* ordered Mg0.5Cd0.5S (space group R3m, no. 160), +2% equibiaxial strain in (0001): GGA-PBEsol volume 24.2 Å³ per atom
* Nb3TiS8 (space group C2/m): rSCAN calculated band gap 0.00 eV
* NiPdIn2 (space group C2/m, no. 12), with the lattice vectors of NiAuIn2: LDA calculated band gap 0.00 eV
* SrPbTi2O6 (space group P4/mmm), -1% biaxial strain in the (001) plane: r²SCAN calculated smallest direct gap 2.413 eV
* 3C-silicon carbide (space group F-43m, no. 216): HSE06@PBE calculated band gap 2.27 eV [expt.: band gap 2.3 eV (3C, indirect)]
* MgPbF6 (space group P4/mmm, no. 123): PBE+D3(BJ) volume 18.3 Å³ per atom [expt.: MgPbF6 (R-3): volume 13.88 Å³/atom (diffraction)]
* NbMo2VS8 (space group P-6m2, no. 187): PBE+D3(BJ) formation energy -1.03 eV per atom
* Bi2InGaO6 (space group P-6m2, no. 187): PET-MAD-S 1.6 (machine-learned potential) volume 14.3 Å³ per atom
* WSiO4 (space group P4/mmm, no. 123), at 5 GPa: PET-OMat-S (machine-learned potential) volume 9.2 Å³ per atom
* W3Nb5 (space group Cmm2, no. 35): GGA-PBEsol calculated band gap 0.00 eV
* Al4Te2SeS (space group P3m1, no. 156): HSE06 calculated band gap 1.56 eV
* Ir3NiSi4 (space group Pm, no. 6): SCAN calculated band gap 0.00 eV
* Ag2CoInF7 (space group Imma, no. 74): r²SCAN largest spin moment on one atom 2.770 μB
* CoZnO2 (space group P3m1, no. 156), +2.4% equibiaxial strain in (0001): rigid-ion Morse (force field) volume 11.9 Å³ per atom
* Ba2ScSbO6 (space group P4/mmm, no. 123): r²SCAN (remark: without LO-TO splitting) highest zone-center phonon frequency 715 cm⁻¹
* ordered GaTe0.5Se0.5 (space group P3m1, no. 156), +1.6% biaxial strain parallel to (0001), zero out-of-plane strain: LDA energy relative to the unstrained cell 4.196 meV/atom, mean in-plane stress, positive in tension 1.666 GPa
* ScCu2InO4 (space group C2/m, no. 12): GGA-PBEsol shear modulus (Hill average) 38.40 GPa, Young's modulus (Hill average) 105.5 GPa, Poisson's ratio (Hill average) 0.374, longitudinal speed of sound in a polycrystal 5.874 km/s, transverse speed of sound in a polycrystal 2.637 km/s
* PbCdTe2 (space group R3m, no. 160): SevenNet-l3i5 (machine-learned potential) volume 41.9 Å³ per atom
* Ti3MoSi8 (space group P2/m): GGA-PBE formation energy -0.40 eV per atom
* EuPdCdCu (space group F-43m, no. 216): LDA (VWN) calculated band gap 0.00 eV
* MoGeSi (space group I4mm, no. 107): LDA density of states within about 0.2 eV of the Fermi level 0.134 states/eV per atom
* lutetium tantalate (space group R-3m, no. 166): r²SCAN (remark: without LO-TO splitting) highest zone-center phonon frequency 720 cm⁻¹
* iron telluride (space group Cmcm, no. 63): GGA-PBE density of states within about 0.4 eV of the Fermi level 1.133 states/eV per atom, largest spin moment on one atom 0.726 μB [expt.: FeTe (P4/nmm): ordered moment 2 μB (for Fe)]
* beta-titanium: WC density of states within about 0.2 eV of the Fermi level 2.168 states/eV per atom, mean Fermi velocity 3.103 10⁵ m/s
* GaAl2P2As (space group Imm2, no. 44), shear strain of +1.5% between the [001] and [100] directions: PBE0@PBE calculated band gap 2.71 eV
* Y3Pd4 (space group R-3), +3% uniaxial strain along [0001]: r²SCAN volume 20.8 Å³ per atom
* rutile (titanium dioxide): HSE06 calculated smallest direct gap 3.322 eV [expt.: smallest direct gap 3.2 eV (rutile)]
* Ga4ScAlN6 (space group Cm, no. 8), under uniaxial strain of -3.6% in the [001] direction: r²SCAN volume 11.5 Å³ per atom
* InOF (space group Fddd): r2SCAN+rVV10 volume 12.5 Å³ per atom [expt.: volume 12.48 Å³/atom (diffraction)]
* SnSTe (space group P-6m2): PBE+D3(BJ) volume 25.1 Å³ per atom
* scheelite-type hafnium germanate, under uniaxial strain of -1% in the [100] direction: PET-OMat-S (machine-learned potential) energy relative to the unstrained cell 1.064 meV/atom, uniaxial stress, positive in tension -3.156 GPa
* LaLi2InO4 (space group C2/m, no. 12), at 10 GPa: PBE0@PBE calculated band gap 4.75 eV